DFT results

Calculations on FeZnSSe [Cm, no. 8] (+2.4% biaxial strain parallel to (001), zero out-of-plane strain) with PBE yield a total magnetic moment per atom of 0.0 μB per atom. With rev-vdW-DF2, we obtain for ScB3N4 [P-6m2, no. 187] (fixed AlB3N4 cell) a DOS near E_F (about ±0.2 eV) of 0.142 states/eV per atom. With r2SCAN, we obtain for Pb5Se3Te2 [C2/m, no. 12] (biaxial ε_∥ = -2.4%, (0001) plane) a theoretical minimum direct band gap of 0.727 eV. With PBEsol, we obtain for Fe2Pb [P6_3/mmc, no. 194] a mass density of 11.65 g cm⁻³, an average nearest-neighbor distance ⟨d_NN⟩ of 2.596 Å, a lattice parameter along the a axis of 4.451 Å, a cell parameter along the c axis of 5.297 Å and an average distance from the Pb site to its 11 nearest neighbors of 2.759 Å. Calculations on Ta2NbN3 [P-6, no. 174] with SCAN (remark: doubtful: it includes the strain energy of another functional's geometry) yield a ΔE_f of -1.3 eV atom⁻¹. Calculations on fluorite-type Al2Cu [Fm-3m, no. 225] (biaxial ε_∥ = -1.5%, (001) plane) with PBEsol yield a cell volume per atom of 15 Å3/atom. Experimentally, unstrained Al2Cu (I4/mcm) has a volume of 14.96 Å³/atom (diffraction). With PBEsol, we obtain for a sheet of GaS (-0.75% uniaxial strain in its plane, at right angles to a shortest lattice vector) a conduction band minimum below the vacuum level of 3.8 eV. With PBEsol, we obtain for SrPbZr2O6 [Pmm2] (remark: doubtful) a directionally averaged hole effective mass (harmonic mean) of 1.859 m₀. With PBE, we obtain for GeSi3 [P3m1, no. 156] (biaxial ε_∥ = -1%, (10-10) plane) a cell parameter along the c axis of 6.381 Å, a mass density of 3.111 g cm⁻³, an average nearest-neighbor distance ⟨d_NN⟩ of 2.373 Å, a shortest Si nearest-neighbour distance of 2.364 Å, a longest Si–X distance (X = first-shell neighbor) of 2.422 Å and an out-of-plane strain normal to (10-10) of 0.451 %. Calculations on MgHgSeTe [R3m, no. 160] (-1.5% axial strain in the [1-100] direction) with PBEsol yield a mean transverse strain ε_trans of 0.540 %. Calculations on TiVO4 [P-42_1m, no. 113] (biaxial ε_∥ = +1%, (001) plane) with PBEsol yield a theoretical band gap E_g of 0.0 eV. Calculations on Ti2TaNbRu4 [P4/mmm, no. 123] with WC (remark: doubtful) yield a DOS near E_F (about ±0.2 eV) of 0.870 states/eV per atom. With rVV10, we obtain for Sn2S3Se [P3m1, no. 156] a ΔE_f of -0.4 eV atom⁻¹. With PBEsol, we obtain for cubic perovskite SrSnO3 (remark: doubtful) a directionally averaged hole effective mass (harmonic mean) of 0.978 m₀. Calculations on LuTaO4 [P2/c, no. 13] with PBE (remark: doubtful) yield a directionally averaged hole effective mass (harmonic mean) of 2.124 m₀. Calculations on monoclinic TaTe2 [C2/m, no. 12] (biaxial ε_∥ = -1.5%, (001) plane) with r2SCAN yield a DOS near E_F (about ±0.2 eV) of 0.334 states/eV per atom. Calculations on GaSc2B3Sb6 [P3m1, no. 156] with r2SCAN yield a DOS near E_F (about ±0.4 eV) of 0.679 states/eV per atom. Calculations on GaInAs2 [P4/mmm] with SCAN yield a DOS near E_F (about ±0.2 eV) of 0.347 states/eV per atom and a mean carrier speed at the Fermi energy of 9.716 10⁵ m/s. Calculations on Si2GeSn [P3m1] (-4.5% biaxial strain in the (0001) plane) with PET-OMat-S (machine-learned potential) yield an energy relative to the unstrained structure of 9.548 meV/atom and a mean in-plane stress (negative in compression) of -2.376 GPa. With GLLB-SC, we obtain for HfSiC2 [P63mc] (+0.5% biaxial strain in the (0001) plane) a theoretical minimum direct band gap of 2.281 eV. Calculations on CrS2 [P-3m1] (+2.4% uniaxial strain along [1-100]) with rev-vdW-DF2 yield a total magnetic moment per atom of 0.7 μB per atom. Calculations on a sheet of BAs with LDA (remark: without LO-TO splitting) yield a highest optical phonon frequency at Γ of 846 cm^-1. With PET-OMat-S (machine-learned potential), we obtain for Fe3Ni3Cd2C2 [P4mm, no. 99] a K_0 of 169 GPa. Calculations on SrEu3Ge6Si2 [C2] with PBE+U yield a theoretical band gap on the k-point mesh, which may exceed the true gap (0 if below 0.1 eV) of 0.00 eV. Calculations on GdCo3B2 [P6/mmm] (+1.5% uniaxial strain along [0001]) with PBEsol yield a mean transverse strain ε_trans of -0.482 %. Calculations on TaNbMo2P4 [Pmm2, no. 25] with PBE yield a mass density of 8.027 g cm⁻³, an average nearest-neighbor distance ⟨d_NN⟩ of 2.495 Å, a lattice parameter along the a axis of 3.254 Å, a unit-cell parameter b of 3.288 Å, a cell parameter along the c axis of 11.40 Å and an average distance from the Nb site to its 6 nearest neighbors of 2.513 Å. Calculations on AgInTe2 [R-3m, no. 166] with PBEsol yield a K_0 of 62 GPa. Experimentally, AgInTe2 (chalcopyrite, I-42d) has a bulk modulus of 29.6 GPa. Calculations on Li2NiW2O8 [P-1, no. 2] with PBE yield a maximum site-projected spin moment of 1.636 Bohr magnetons. Experimentally, it has an ordered moment of 1.8 μB (for Ni, at 1.5 K, by neutron diffraction, on a powder). With r2SCAN, we obtain for La2MnFeO6 [R-3, no. 148] (remark: not the ground state) a DOS near E_F (about ±0.2 eV) of 0.200 states/eV per atom, a spin polarisation near the Fermi level of -100 % and a maximum site-projected spin moment of 3.868 Bohr magnetons. Calculations on InH2F [P4/mmm] with LDA yield a DOS near E_F (about ±0.2 eV) of 0.072 states/eV per atom. Calculations on IrCuAl [P3m1, no. 156] with MACE-MPA-0 (machine-learned potential) yield a lowest q = 0 optical phonon frequency ν_opt (minus sign if imaginary) of 86.83 cm^-1. Calculations on SrPbAsI [Pmm2, no. 25] with PET-OMat-S+D3(BJ) (machine-learned potential) yield a ΔE_f of -0.7 eV atom⁻¹.